Calculated properties

Experimentally, unstrained Sr3MgPtO6 (R-3c) has a volume of 13.56 Å³/atom (293 K, diffraction). rhombohedral Sr<sub>3</sub>MgPtO<sub>6</sub> (#167) ([1-100] axis strained uniaxially by -0.8%) was studied in PBE, where its volume equals 13.9 Å³ per atom.
In the lab, CaF2 (Fm-3m) shows a volume of 13.59 Å³/atom (298 K, diffraction). α-CaF<sub>2</sub> was studied in LDA+U, where its volume equals 12.7 Å³ per atom.
Within r2SCAN, HfSnO4 (P4/mmm) is found to have a volume of 10.8 Å³ per atom.
trigonal MnNi<sub>2</sub> (#164) was studied in LDA, where its volume equals 10.0 Å³ per atom.
Within r2SCAN, tetragonal Au<sub>2</sub>Cu<sub>2</sub>InSn (#107) is found to have a volume of 17.9 Å³ per atom.
Within MACE-MPA-0 (machine-learned potential), tetragonal MgCd<sub>2</sub>Te<sub>3</sub> (#119) is found to have a volume of 36.1 Å³ per atom.
monoclinic Mg<sub>3</sub>Zn<sub>5</sub>O<sub>8</sub> (#8) ([100] axis strained uniaxially by -1%) was studied in PBEsol, where its volume equals 11.8 Å³ per atom.
trigonal GaAlN<sub>2</sub> (#156) (-2% biaxial strain parallel to (0001)) was studied in PBE, where its volume equals 10.9 Å³ per atom.
Within PBEsol, monoclinic AlB<sub>2</sub>N<sub>2</sub>P (#8) is found to have a volume of 12.0 Å³ per atom.
Within PET-MAD-S 1.6 (machine-learned potential), hexagonal Ba<sub>2</sub>Hf<sub>2</sub>P<sub>3</sub>Cl<sub>3</sub> (#187) is found to have a volume of 25.7 Å³ per atom.
When Li8PbO6 (R-3) is measured, the volume is 9.24 Å³/atom (diffraction). Within PBEsol, rhombohedral Li<sub>8</sub>PbO<sub>6</sub> (#148) is found to have a volume of 9.2 Å³ per atom.
Measurements on GaP (F-43m) find a volume of 20.24 Å³/atom (diffraction). Within PET-OMAD-S (machine-learned potential), zinc-blende GaP is found to have a volume of 20.1 Å³ per atom.
tetragonal Ag<sub>2</sub>YInSe<sub>4</sub> (#82) was studied in SevenNet-l3i5 (machine-learned potential), where its volume equals 30.4 Å³ per atom.
Within MACE-MPA-0+D3(BJ) (machine-learned potential), monoclinic W<sub>4</sub>S<sub>5</sub>Se<sub>3</sub> (#8) (Cm site ordering, fraction of unlike pairs = 40%) is found to have a volume of 18.9 Å³ per atom.
monoclinic GeSi<sub>3</sub>O<sub>8</sub> (#5) ([010] axis strained uniaxially by +1.2%) was studied in SevenNet-l3i5+D3(BJ) (machine-learned potential), where its volume equals 14.2 Å³ per atom.
Experiment gives ScF3 (Pm-3m) a volume of 16.15 Å³/atom (300 K, diffraction). ScF3 (Pm-3m) was studied in PET-MAD-S 1.6 (machine-learned potential), where its volume equals 16.4 Å³ per atom.